Computed values

According to r²SCAN+SOC, NbW₃CN₃ in Amm2, No. 38 has a volume of 10 A^3/atom. According to PET-OMat-S+D3(BJ) (machine-learned potential), Y₂O₃ in C2/m, No. 12 has a volume of 13 A^3/atom. When Y2O3 (Ia-3) is measured, the volume is 14.91 Å³/atom (diffraction). At the r2SCAN level, K₂SnH₆ in Fm3̄m, No. 225 shows a volume of 15 A^3/atom. At the SevenNet-0 (machine-learned potential) level, In4Al3GaO12 in P-1 shows a volume of 10 A^3/atom. According to HSE06, CsNa₂InCl₆ in R3, No. 146 has a volume of 30 A^3/atom. According to PBEsol, MgIrAgAl in F-43m has a volume of 15 A^3/atom. At the PBEsol level, Na₂ScBO₄ in I4̄, No. 82 shows a volume of 12 A^3/atom. At the LDA level, Zn2Hg2SeTe3 in P3m1 (-2.4% biaxial strain in the (10-10) plane) shows a volume of 28 A^3/atom. At the vdW-DF3-opt2 level, MgNi2Cu3 in P6/mmm shows a volume of 13 A^3/atom. At the TM level, HgYOSe in C2, No. 5 (remark: doubtful) shows a volume of 21 A^3/atom. According to N12, Cd₂Hg₃Te₅ in R3m, No. 160 ((0001) in-plane biaxial strain of -1%) has a volume of 35 A^3/atom. According to PBEsol, BaScTe₃ in C2/m, No. 12 has a volume of 35 A^3/atom. According to vdW-DF3-opt2, CsZnAs in P6̄m2, No. 187 has a volume of 30 A^3/atom. At the r²SCAN+D4 level, Zn₄SeS₂Te in Cm, No. 8 shows a volume of 22 A^3/atom. At the r²SCAN+SOC level, Rb₃K₃Hg₃Te₂Se in Imm2, No. 44 (at a pressure of 2 GPa) shows a volume of 33 A^3/atom. At the r2SCAN level, K₂MgSnS₄ in I4̄2m, No. 121 shows a volume of 25 A^3/atom. According to MACE-MPA-0 (machine-learned potential), Y₂SbO₂ in I4/mmm, No. 139 has a volume of 20 A^3/atom. At the PBEsol level, CuHg₂GaTe₃S in Cm, No. 8 ((001) in-plane biaxial strain of +2.4%) shows a volume of 28 A^3/atom. At the LDA level, Nb₃CN₂ in I4/mmm, No. 139 shows a volume of 11 A^3/atom. At the HSE06 level, NaScTe₂ in P6₃/mmc, No. 194 shows a volume of 29 A^3/atom. At the HSE06 level, LiZnSH in R3̄m, No. 166 shows a volume of 15 A^3/atom. At the PBEsol level, Sr₂SiO₄ in I4/mmm, No. 139 shows a volume of 12 A^3/atom. At the PBEsol+D3(BJ) level, TiSe in P6₃/mmc, No. 194 (uniaxial strain ε = -0.5% along [0001]) shows a volume of 16 A^3/atom. Experimentally, unstrained TiSe (P63/mmc) has a volume of 17.06 Å³/atom (diffraction). At the PET-OMat-S (machine-learned potential) level, BaSrZn₂In₂ in P3̄m1, No. 164 shows a volume of 30 A^3/atom. At the PBEsol level, In7Sn2 in P-31m (+1.6% biaxial strain in the (11-20) plane) shows a volume of 26 A^3/atom. According to HSE06, Zr4CN3 in Amm2 has a volume of 12 A^3/atom. At the HSE06 level, Ba₄Au₂AsP in P2/m, No. 10 shows a volume of 38 A^3/atom. According to PBEsol, CsNa₂TaS₄ in I4̄2m, No. 121 has a volume of 29 A^3/atom. At the HSE06 level, HfFeIrAl in F4̄3m, No. 216 shows a volume of 15 A^3/atom. According to r2SCAN, Mn2CoGe in F-43m (remark: doubtful: the run may have ended in a false, metastable or unconverged electronic or spin state) has a volume of 13 A^3/atom. At the vdW-DF3-opt1 level, BiSbTe₅ in Cm, No. 8 shows a volume of 35 A^3/atom. According to PBEsol, Au2CdZn in P4/mmm has a volume of 17 A^3/atom.